{"compound": "silicon(IV) oxide (SiO2)", "space_group": "I-4, tetragonal", "measured": "SiO2 (P42/mnm): optical gap 8.75 eV (single crystal, 290 K, optical absorption threshold)", "method": "HSEsol", "theoretical smallest direct gap [eV]": 7.464}
{"compound": "LuGaO3", "space_group": "P63/mmc, hexagonal", "method": "vdW-DF2", "theoretical smallest direct gap [eV]": 2.083}
{"compound": "Ge2Si3", "space_group": "R-3m, rhombohedral", "method": "HSE03", "theoretical smallest direct gap [eV]": 1.584}
{"compound": "boron nitride (BN)", "space_group": "Fmm2, orthorhombic", "system": "(010) plane strained biaxially by +1.5%", "measured": "BN (hexagonal (h-BN), P63/mmc): smallest direct gap 6.4 eV (film, 300 K, photocurrent spectroscopy)", "method": "HSE06@PBE", "theoretical smallest direct gap [eV]": 5.829}
{"compound": "GeSi6", "space_group": "R3m, rhombohedral", "system": "shear strain of +3% between the [11-20] and [1-100] directions", "method": "r²SCAN", "theoretical smallest direct gap [eV]": 1.365}
{"compound": "Hf2ZrS2Se4", "system": "2D sheet, strained +1% along both in-plane axes", "method": "HSE06@PBE", "theoretical smallest direct gap [eV]": 1.778}
{"compound": "ScGa2AlO6", "space_group": "R3, rhombohedral", "method": "B3LYP", "theoretical smallest direct gap [eV]": 6.393}
{"compound": "MgCdSSe", "space_group": "P3m1", "system": "on the lattice of MgZnSSe", "method": "vdW-DF-cx", "theoretical smallest direct gap [eV]": 1.773}
{"compound": "RbKS3", "space_group": "Cmc21, orthorhombic", "system": "under uniaxial strain of -3% in the [001] direction", "method": "HSE06@PBE", "theoretical smallest direct gap [eV]": 2.487}
{"compound": "Sn3S4Se2", "space_group": "C2/m, monoclinic", "system": "39% unlike-species pairs, C2/m ordering", "method": "HSE06+D3(BJ)", "remark": "doubtful: the k-points may have missed a band edge, or a crossing of bands", "theoretical smallest direct gap [eV]": 1.780}
{"compound": "MgScYO4", "space_group": "Aem2", "system": "at 3 GPa", "method": "HSE06", "theoretical smallest direct gap [eV]": 5.297}
{"compound": "ScAlN2", "space_group": "C2/m, monoclinic", "system": "under uniaxial strain of -3% in the [001] direction", "method": "HSE06", "theoretical smallest direct gap [eV]": 2.735}
{"compound": "aluminium nitride (AlN)", "system": "using the GaN cell parameters", "measured": "unstrained AlN (P63mc): band gap 6.0 eV (direct)", "method": "LDA", "theoretical smallest direct gap [eV]": 3.548}
{"compound": "t-hafnium(IV) oxide", "measured": "HfO2 (phase not stated): smallest direct gap 5.9 eV", "method": "LDA", "theoretical smallest direct gap [eV]": 4.610}
{"compound": "Ge2SbScTe5", "space_group": "P3m1, trigonal", "system": "using the Ge2SbGaTe5 cell parameters", "method": "r²SCAN", "theoretical smallest direct gap [eV]": 0.233}
{"compound": "CSi5N8", "space_group": "I-4, tetragonal", "system": "under uniaxial strain of -0.5% in the [001] direction", "method": "HSE06@PBE", "theoretical smallest direct gap [eV]": 4.038}
{"compound": "ScAsSe2Te", "system": "2D sheet, using the ScSbSe2Te cell parameters", "method": "PBEsol", "theoretical smallest direct gap [eV]": 0.302}
{"compound": "Ba3B2As4", "space_group": "P212121", "system": "+1% biaxial strain in the (010) plane", "method": "HSE06@PBE", "theoretical smallest direct gap [eV]": 2.055}
{"compound": "Pb2TiZrO6", "space_group": "I4mm", "method": "PBEsol", "theoretical smallest direct gap [eV]": 2.562}
{"compound": "MgCdZn2S4", "space_group": "Amm2, orthorhombic", "system": "(010) plane strained biaxially by +1.2%", "method": "HSE06@PBE", "theoretical smallest direct gap [eV]": 2.890}
{"compound": "SnGeSSe", "space_group": "Pm, monoclinic", "system": "(001) plane strained biaxially by -1.5%", "method": "r²SCAN+rVV10", "theoretical smallest direct gap [eV]": 1.048}
{"compound": "corundum-type diindium trioxide", "system": "(0001) in-plane biaxial strain of +2%, no out-of-plane cell relaxation", "measured": "unstrained In2O3 (cubic, Ia-3): band gap 2.8 eV (direct)", "method": "PBE", "theoretical smallest direct gap [eV]": 0.804}
{"compound": "W2Mo2S3Te5", "space_group": "Pm, monoclinic", "system": "under uniaxial strain of -1.5% in the [100] direction", "method": "r²SCAN", "theoretical smallest direct gap [eV]": 0.995}
{"compound": "YLuSi2O7", "space_group": "C2/m, monoclinic", "system": "(100) in-plane biaxial strain of -1.5%, no out-of-plane cell relaxation", "method": "HSE06@PBE", "theoretical smallest direct gap [eV]": 6.825}
{"compound": "YGaAlN3", "space_group": "P3m1, trigonal", "method": "WC", "theoretical smallest direct gap [eV]": 1.786}
{"compound": "YGaAl2N4", "space_group": "P3m1, trigonal", "method": "HSE06@PBE", "theoretical smallest direct gap [eV]": 3.239}
{"compound": "HfSnGeSi3N8", "space_group": "Pm, monoclinic", "system": "at 3 GPa", "method": "WC", "theoretical smallest direct gap [eV]": 2.082}
{"compound": "BaPbTi2O6", "space_group": "Amm2, orthorhombic", "method": "GW (G₀W₀@PBE)", "theoretical smallest direct gap [eV]": 4.143}
{"compound": "YCd4SbO4", "space_group": "P4/mmm", "system": "on the lattice of YCd4AsO4", "method": "r²SCAN", "theoretical smallest direct gap [eV]": 0.688}
{"compound": "InBN2", "space_group": "P3m1, trigonal", "method": "HSE06", "theoretical smallest direct gap [eV]": 1.837}
{"compound": "zirconium titanate (ZrTiO4)", "space_group": "Pmma, orthorhombic", "system": "(001) in-plane biaxial strain of -4.5%, no out-of-plane cell relaxation", "measured": "unstrained ZrTiO4 (alloy, Pbcn): band gap 3.65 eV (diffuse reflectance at room temperature)", "method": "HSE06", "theoretical smallest direct gap [eV]": 4.101}
{"compound": "Ge2Sc2Te5", "space_group": "P-3m1, trigonal", "method": "r²SCAN+rVV10", "theoretical smallest direct gap [eV]": 0.768}